{"formula": "Fe3Ge", "sg": "Pm-3m", "xc": "r²SCAN+rVV10", "density of states within about 0.2 eV of the Fermi level [states/eV per atom]": 0.458, "mean Fermi velocity [10⁵ m/s]": 4.875, "spin polarisation near the Fermi level [%]": 4.49, "largest spin moment on one atom [μB]": 2.617, "experiment": "ordered moment 2.2 μB (for Fe, by magnetisation measurements)"}
{"formula": "TiMo3", "sg": "Cmmm", "case": "(010) surface, 4.5 Å film", "xc": "r²SCAN", "remark": "doubtful", "density of states within about 0.2 eV of the Fermi level [states/eV per atom]": 1.197}